DFT results

## TaRhGa [Pnma, #62]
r2SCAN meta-GGA results
volume per atom: 15.4 A^3/atom

## Mg5Se4S [I-4m2, #119]
HSEsol results
formation energy per atom: -1.44 eV atom⁻¹

## Zn2Sn2SbAs3 [C2, #5]
r²SCAN+rVV10 results
ρ_calc: 5.62 g cm⁻³
energy relative to competing phases: 14 meV per atom
atomization energy per atom: 2.98 eV atom⁻¹

## SrGaGeH [P3m1, #156], temperature: 300, grain: 20, mass of: Ge, mass: 124.0
Boltzmann equation in r²SCAN+rVV10, with Ge's mass set to 124 results
orientation-averaged phonon thermal conductivity at 300 K from the Boltzmann transport equation using r²SCAN and a modified mass for one element: 7.26 W/m-K
largest eigenvalue of κ_lat (r2SCAN, phonon BTE, T = 300 K, one element's mass altered): 8.50 W/m-K
κ_lat along the lowest-conductivity axis (T = 300 K, BTE, r²SCAN, mass of one atomic species changed): 4.76 W/m-K
ratio of maximum to minimum directional lattice thermal conductivity at 300 K from the Boltzmann transport equation with r2SCAN and an altered atomic mass for one element: 1.79
κ_lat (avg., isotopically pure, 300 K, r2SCAN-BTE, mass of one element modified): 7.60 W/m-K
average phonon linewidth-to-frequency ratio at 300 K from the r2SCAN Boltzmann transport equation with the mass of one element modified: 0.85 %

## Na2LiUO4 [I4/mmm]
r2SCAN meta-GGA results
ρ_calc: 5.69 g cm⁻³
energy relative to competing phases: 23 meV per atom
atomization energy per atom: 5.25 eV atom⁻¹

## K2Sb4O11 [C2/m, #12], gap: own, wavelength: 589, thickness: 500
r²SCAN with independent particles and r²SCANh's gap results
variation of the optical absorption onset with polarisation: 0.41 eV
abs. coeff. (589 nm): 0.00 per μm
theoretical maximum solar cell efficiency for a film 500 nm thick: 0.0 %
IPA optical dielectric constant: 3.03
Vd: 37.1

## HfTiIr(110) surface [I4mm, #107]
r2SCAN meta-GGA results
work function Φ: 4.06 eV

## CdInSbTe(320) surface [Pca21, #29]
r²SCAN+rVV10 results
surface energy: 0.41 J/m^2

## Ni4SnAs3(121) surface [Imm2, #44], spin-paired calculation
r2SCAN meta-GGA results
surface energy: 1.03 J/m^2

## CuAlTeSe [Cc, #9]
r²SCAN's bands fitted to HSE06's (with spin-orbit coupling) results
energy gap Eg of the band structure used, at the HSE06+SOC level: 2.10 eV

## CaSnO3 [Pnma]
r²SCAN+rVV10 results
formation energy per atom: -2.58 eV atom⁻¹

## Ba3Sr3Sb2N2 [P63/mmc, #194]
r²SCAN+rVV10 results
net magnetic moment μ: 0.00 μB per atom

## MgTi4Co5 [P4/mmm, #123]
r2SCAN meta-GGA results
compression modulus: 129 GPa

## CaCd7Te8 [F-43m]
DD-RSH-CAM with spin-orbit coupling results
calculated energy gap: 1.86 eV

## Ba3CeSe7 [Imm2, #44]
HSE06 hybrid DFT results
calculated energy gap: 1.75 eV

## ullmannite-type PdSbTe
phonons alone in r²SCAN, at 300 K results
electron mean free path λ at 300 K (r2SCAN): 8.0 nm

## β-Li3PO4
r²SCAN with the gap of HSE06, with independent particles results
maximum principal index of refraction at λ = 1550 nm: 1.56

## Ta3Mo [Immm, #71]
r2SCAN meta-GGA results
hyperbolic bandwidth: 0.00 eV
CIELAB chroma C*ab: 2
CIE 1976 lightness (L*): 76.8
a* value: 2
b* value: 0.0
smallest principal plasma frequency ħω_p: 5.36 eV

## La(CO3)F [P-62m, #189]
r²SCAN+rVV10 results
maximum acousto-optical figure of merit n⁶p²/(ρv³) for longitudinal sound waves: 0.54 10⁻¹⁵ s³/kg
highest value of the Brillouin figure n⁷p²/(ρv): 31.9 10⁻⁹ m² s/kg
orientation-averaged dn/dp: 2.33 10⁻³ per GPa
highest photoelastic stress coefficient: 2.20 per TPa

## Ta4GeB [P4/mcc, #124]
r2SCAN meta-GGA results
net magnetic moment μ: 0.00 μB per atom

## AlSiCN [P3m1, #156]
a calculation of effective masses (r²SCAN on HSE06's structure, without spin-orbit coupling) results
energy separation to the next band at the valence band maximum: 0.00 eV

## La3AsS2 [Immm, #71]
r2SCAN meta-GGA results
net magnetic moment μ: 0.00 μB per atom

## Bi2Sn2Te5 [P-3m1, #164]
r²SCAN+rVV10 results
ρ_calc: 7.11 g cm⁻³
energy relative to competing phases: 3 meV per atom
atomization energy per atom: 3.00 eV atom⁻¹

## LiGaSi [F-43m]
HSEsol results
volume per atom: 16.4 A^3/atom
expt.: volume 18.83 Å³/atom (diffraction)